DFT results

| compound | space group | system | theory | result | observed |
|---|---|---|---|---|---|
| M-YTaO4 | C2/c | - | GW (G0W0@HSE06) | calculated Eg 6.3 eV | optical gap 5.0 eV (single crystal, absorption edge from Tauc plots of polarized transmittance) |
| CsMgAgTe₂ | I4̄m2 | - | LC-ωPBE | calculated minimum direct band gap 7.054 eV | - |
| Pb₂In₂O₅ | P4/mmm | - | SCAN+rVV10 | enthalpy of formation -1.3 eV atom⁻¹ | - |
| Ta₂W₄Mo | R3̄m | [0001] axis strained uniaxially by -0.8% | PET-MAD-S 1.6 (machine-learned potential) | lowest zone-centre optic mode frequency (negative when imaginary) 115.7 cm^-1 | - |
| hafnium(IV) sulfide | Pnma | - | HISS | calculated Eg 1.8 eV | HfS2 (P-3m1): band gap 1.96 eV |
| ScKF₄ | P4/mmm | - | DFT-PBEsol | compression modulus 80 GPa | - |
| SrRhSn | P4/nmm | - | DFT-PBEsol | compression modulus 52 GPa | - |
| yttrium orthoscandate | P2₁/m | using the LaScO₃ cell parameters | evGW0@r²SCAN | calculated Eg 5.1 eV | YScO3 (phase not stated): band gap 5.8 eV (film, co-sputtered on Ge) |